GaMnPd2 (Fm-3m, no. 225), under 10 GPa / DFT (PBEsol) / lattice parameter along the a axis: 5.994 angstrom / D_calc: 10.41 g/cm^3 / mean nearest-neighbour distance: 2.595 angstrom / minimum distance from Mn to its nearest neighbors: 2.595 angstrom / longest Mn–X distance (X = first-shell neighbor): 2.595 angstrom / relative volume change: -5.016 %; vs measured: GaMnPd2 (Fm-3m) at ambient pressure: a = 6.164 Å (130 K, powder X-ray diffraction)
Al3BaCu6Eu2 (C2/m, no. 12) / DFT (PBEsol) / magnetic moment: 1.17 Bohr magnetons per atom
C2H4Sb4 (Cc, no. 9), under 3 GPa / rVV10 / V/N: 16.5 Å³ per atom
cubic perovskite potassium niobate, uniaxial strain ε = +2% along [001] / vdW-DF-C09 / theoretical lowest direct band-gap energy E_dir: 2.051 eV